Te3Cl2 (P21/c): theory against experiment

### Volume
| source | value | notes |
|---|---|---|
| r2SCAN+D3(BJ) | 30.97 Å³/atom | calculated |
| PBE+D3(BJ) | 29.99 Å³/atom | calculated |
| SevenNet-l3i5+D3(BJ) (machine-learned potential) | 29.71 Å³/atom | calculated |
| r2SCAN+rVV10 | 30.86 Å³/atom | calculated |
| r2SCAN+D4 | 31.47 Å³/atom | calculated |
| expt. | 30.26 Å³/atom | diffraction |

### Formation energy
| source | value | notes |
|---|---|---|
| PBE+D3(BJ) | -0.349 eV/atom | calculated |
| r2SCAN+D3(BJ) | -0.403 eV/atom | calculated |
| r2SCAN+D4 | -0.41 eV/atom | calculated |
| SevenNet-l3i5+D3(BJ) (machine-learned potential) | -0.375 eV/atom | calculated |
| r2SCAN+rVV10 | -0.421 eV/atom | calculated |
| expt. | -154 kJ/mol, or -0.319 eV/atom | formation enthalpy, 298 K, e.m.f. of galvanic cells |
| expt. | -154.14 kJ/mol, or -0.31951 eV/atom | formation enthalpy, 298.15 K, e.m.f. |

### Density
| source | value | notes |
|---|---|---|
| r2SCAN+D3(BJ) | 4.865 g/cm³ | calculated |
| r2SCAN+D4 | 4.38 g/cm³ | calculated |
| r2SCAN+rVV10 | 4.88 g/cm³ | calculated |
| expt. | 4.98 g/cm³ | single crystal, X-ray |

### Electronic dielectric constant
| source | value | notes |
|---|---|---|
| an independent-particle absorption spectrum (r2SCAN+D4, shifted to HSE06's gap), by independent particles | 9.28 | calculated |
| r2SCAN+rVV10 shifted to the HSE06 gap | 9.67 | calculated |
| expt. | 6 | - |

### Band gap
| source | value | notes |
|---|---|---|
| LDA | 1.25 eV | calculated |
| G0W0 with spin-orbit coupling | 2.01 eV | calculated |
| r2SCAN+D3(BJ) | 1.54 eV | calculated |
| r2SCAN+D4 | 0.97 eV | calculated |
| HSE06@PBE | 1.86 eV | calculated |
| GLLB-SC | 2.16 eV | calculated |
| optB88-vdW | 1.30 eV | calculated |
| r2SCAN+rVV10 | 1.50 eV | calculated |
| HSE06 | 1.91 eV | calculated |
| PBE+D3(BJ) | 1.23 eV | calculated |
| expt. | 1.35 eV | single crystal, electrical conductivity vs temperature |
| expt. | 1.52 eV | - |